Calculated properties

r2SCAN+D3(BJ) gives rhombohedral Cd2Sc3InO8 [No. 166] (-1.2% equibiaxial strain in (0001)) a calculated smallest direct gap of 3.135 eV.

rVV10 gives InGaS2Se [Cmc21] (-2.25% uniaxial strain along [010], other dimensions held) a lowest optical phonon at the zone centre (negative if imaginary) of 39.30 cm⁻¹.

r²SCAN gives hexagonal ordered ScSe0.5Te0.5 [No. 194] a density of 5.322 g/cm³, a mean distance to the nearest neighbour of 2.820 Å, a lattice constant a of 3.962 Å, a lattice constant c of 13.61 Å and a mean distance from the Te site to its 6 nearest neighbours of 2.917 Å.

rev-vdW-DF2 gives rhombohedral Sb2Se2Te [No. 160] (uniaxially strained by +0.5% along [0001]) a lattice constant a of 4.146 Å, a lattice constant c of 29.25 Å, a density of 6.053 g/cm³, a mean distance to the nearest neighbour of 2.932 Å, a shortest distance from Sb to its first shell of neighbours of 2.844 Å and a longest distance from Sb to its first shell of neighbours of 3.042 Å. Experiment gives unstrained Sb2Se2Te (R3m) a = 4.112, c = 29.495 Å (diffraction).

r²SCAN gives trigonal ordered Hf1.5Ti0.5AlC [No. 156] a volume of 15.9 Å³ per atom.

GGA-PBEsol gives monoclinic Sr2SnO2SeS [No. 8] a static dielectric constant of 17.9.

GGA-PBEsol predicts that orthorhombic HfTi2N2 [No. 71] (at 2.5 GPa) has a volume of 11.9 Å³ per atom.

MACE-MPA-0 (machine-learned potential) predicts that orthorhombic CaNi2PtAl2 [No. 65] has a volume of 16.2 Å³ per atom.

MACE-MPA-0 (machine-learned potential) gives BaZnIn3 [I-4m2] (remark: without LO-TO splitting) a highest zone-center phonon frequency of 145 cm⁻¹.

TM gives cubic ordered PbGe0.25Sn0.75 [No. 215] a density of states within about 0.2 eV of the Fermi level of 0.165 states/eV per atom.

PET-OMat-S (machine-learned potential) predicts that Mg2CdZnO4 [R-3m] (at 15 GPa) has a mean lattice thermal conductivity at 300 K of 11.20 W/(m K), a lattice thermal conductivity across the c axis at 300 K of 13.00 W/(m K), a lattice thermal conductivity along the c axis at 300 K of 7.593 W/(m K) and a mean lattice thermal conductivity at 300 K with a single isotope of each element of 11.58 W/(m K).

vdW-DF2 gives orthorhombic La3YC8 [No. 71] (remark: doubtful: it includes the strain energy of another functional's geometry) an energy of mixing from YC2 and LaC2 in the I4/mmm structure of 25.37 meV/atom.

GFN1-xTB (tight binding) predicts that trigonal NbPt2S2Se4 [No. 156] has a calculated band gap of 0.00 eV.

PET-OMat-S (machine-learned potential) predicts that rhombohedral UCdNAs [No. 166] has an elastic constant C11 of 145.8 GPa, an elastic constant C12 of 63.86 GPa, an elastic constant C13 of 55.63 GPa, an elastic constant C33 of 96.28 GPa and an elastic constant C44 of -131.7 GPa.

rigid-ion Morse (force field) gives θ-Al2O3 [No. 12] (+1% equibiaxial strain in (001)) a volume of 9.0 Å³ per atom. Experiment gives unstrained Al2O3 (C2/m) a volume of 9.37 Å³/atom (diffraction).

LDA+U predicts that GdCuO2 [P63/mmc] (-3% biaxial strain in the (0001) plane, other dimensions held) has a net magnetic moment of 1.75 μB per atom.

SevenNet-l3i5 (machine-learned potential) gives rhombohedral YInSe2 [No. 160] a lowest optical phonon at the zone centre (negative if imaginary) of 14.95 cm⁻¹.

HSE06+BSE predicts that orthorhombic Cl3F [No. 36] (at 6 GPa) has a binding energy of the lowest direct exciton of 1.865 eV and an energy of the lowest bright exciton of 2.815 eV.

r²SCAN predicts that Hg3CdSe4 [R3m] (on the lattice of Hg3ZnSe4) has a mean distance to the nearest neighbour of 2.619 Å and a mean distance from the Cd site to its 4 nearest neighbours of 2.610 Å.

PET-OMAD-S (machine-learned potential) gives orthorhombic ScGe2 [No. 63] (uniaxial strain ∥ [001]: +3.6%, transverse dimensions constant) a lowest optical phonon at the zone centre (negative if imaginary) of 74.47 cm⁻¹.

PET-MAD-S 1.6 (machine-learned potential) gives rhombohedral La2Rh [No. 166] (-0.8% equibiaxial strain in (0001)) an energy relative to the unstrained cell of 1.086 meV/atom and a mean in-plane stress, positive in tension of -0.672 GPa.

HSE predicts that NbWSi2C4 [P3m1] has a volume of 11.7 Å³ per atom.

SevenNet-0 (machine-learned potential) gives Ti3CO8 [P1] a lowest optical phonon at the zone centre (negative if imaginary) of 31.29 cm⁻¹.

evGW0@r2SCAN gives B8 MgTe (+1.5% biaxial strain in (0001), no Poisson relaxation) a calculated band gap of 1.89 eV. Measurements on unstrained MgTe (F-43m) find a band gap of 3.5 eV (quoted in the Experimental column of Table 1).

HSE12+SOC predicts that CaAg2Ga3 [P6/mmm] (on the lattice of CaPd2Ga3) has a calculated band gap of 0.00 eV.

HSE predicts that orthorhombic MoNi [No. 51] has a density of states within about 0.2 eV of the Fermi level of 0.615 states/eV per atom and a mean Fermi velocity of 4.202 10⁵ m/s.

GGA-PBEsol gives KLu2FeO6 [R-3] an elastic constant C33 of 152.3 GPa, an elastic constant C44 of 35.74 GPa, a largest spin moment on one atom of 2.175 μB, a Poisson's ratio (Hill average) of 0.265, a longitudinal speed of sound in a polycrystal of 4.649 km/s and a transverse speed of sound in a polycrystal of 2.629 km/s.

PET-OMAD-S (machine-learned potential) gives tetragonal CaInN [No. 129] a bulk modulus of 76 GPa.

GGA-PBEsol predicts that hexagonal ZnTe [No. 181] (uniaxially strained by +2.25% along [0001]) (remark: without LO-TO splitting) has a highest zone-center phonon frequency of 193 cm⁻¹. In experiments on unstrained ZnTe (zinc blende, F-43m), the highest zone-centre phonon is 177 cm⁻¹ (single crystal, 300 K, off-resonance Raman).

rVV10 predicts that monoclinic P [No. 10] (uniaxial strain ∥ [010]: +1%, transverse dimensions constant) (remark: without LO-TO splitting) has a highest zone-center phonon frequency of 442 cm⁻¹. Measurements on unstrained P (orthorhombic A17 black phosphorus, Cmce) find a highest zone-centre phonon of 467 cm⁻¹ (Raman).

r²SCAN predicts that Au2ZnSiSe2S2 [C2] (remark: doubtful: this method may have relaxed the cell to another structure than the given one) has a lowest optical phonon at the zone centre (negative if imaginary) of 14.45 cm⁻¹ and a mean electronic relative permittivity of 7.250.

PET-MAD-S 1.6 (machine-learned potential) predicts that Lu2Zn2AsSbO2 [P4mm] has a lowest optical phonon at the zone centre (negative if imaginary) of 42.15 cm⁻¹, a mean lattice thermal conductivity at 300 K of 2.411 W/(m K), a lattice thermal conductivity across the c axis at 300 K of 3.182 W/(m K), a lattice thermal conductivity along the c axis at 300 K of 0.869 W/(m K) and a mean lattice thermal conductivity at 300 K with a single isotope of each element of 2.418 W/(m K).